Simulation summary

| formula | space group | method | remark | mean atomic volume [Å³/atom] | measured |
|---|---|---|---|---|---|
| intermetallic MgSc₂Ni | P4/mmm | DFT (r2SCAN) | - | 19.5 | - |
| Mn2Pt6Ni | Fmmm | PET-OMat-S (machine-learned potential) | not the ground state | 14.6 | - |
| Al₃Ga₂N₃As₂ | C2 | DFT (r2SCAN) | - | 14.8 | - |
| cesium aluminum telluride CsAlTe₂ | C2/c | hybrid DFT (HSE06) | - | 42.9 | - |
| lanthanum oxide LaO₂ | Immm | hybrid DFT (HSE06) | - | 16.4 | - |
| rubidium platinum arsenide Rb₄PtAs₂ | C2/m | DFT-PBEsol | - | 38.8 | - |
| YNiIn2 | Cmcm | BLYP | - | 22.1 | volume = 20.52 Å³/atom (diffraction) |
| intermetallic Cu₃Sn | Pm-3m | DFT (r2SCAN) | - | 14.1 | Cu3Sn (Cmcm): volume = 14.29 Å³/atom (293 K, diffraction) |